Calculated properties

| Compound | Symmetry | System | Theory | Result | experiment |
|---|---|---|---|---|---|
| GaBe2CuSe4 | #121 | - | r²SCANh | computed E_gap 2.69 eV | - |
| ZnCo2S4 | Pmn21 | - | r²SCAN+rVV10 | ΔE_f -0.38 eV atom⁻¹ | - |
| disilver selenide | #221 | - | PBE | volume 80.7 Å^3/atom | Ag2Se (P212121): volume = 19.80 Å³/atom (diffraction) |
| TiOsSi | Ima2 | - | r²SCAN | magnetization M 0.00 μ_B/atom | - |
| FeF2 | I-42d | - | r²SCAN+U | volume 15.0 Å^3/atom | FeF2 (P42/mnm): volume = 12.17 Å³/atom (diffraction) |
| Cs3AuSn4 | Imm2 | - | HSE06 | computed E_gap 1.04 eV | - |
| Li4SeO5 | #15 | - | r²SCAN | computed E_gap 3.47 eV | - |
| ReCs2Br6 | #225 | spins: c | r²SCAN with spin-orbit coupling | E_inv (r2SCAN, negative for inverted bands) 1.72 eV | - |
| LuB3O6 | #4 | - | r²SCAN | ΔE_f -2.89 eV atom⁻¹ | - |
| Be2NF | #166 | - | HSE06 | computed min. direct gap 7.07 eV | - |
| NiBe2B3 | P21/m | - | r²SCAN | volume 7.4 Å^3/atom | - |
| CuAu7 | C2/m | temperature: 800 | PET-MAD | mean CLTE, 300 K to 800 K (MD, universal potential) 25.6 ppm/K | - |
| RbAgSe2 | P4/mbm | - | HSEsol | magnetization M 0.00 μ_B/atom | - |
| SrHfO3 | R-3c | - | r²SCAN | high-frequency dielectric constant ε_∞ (r2SCAN) 4.08 | - |
| Pd9Fe3Li8 | #166 | - | r²SCAN | ΔE_f -0.31 eV atom⁻¹ | - |
| TiCaF5 | #15 | - | PBE | magnetization M 0.14 μ_B/atom | - |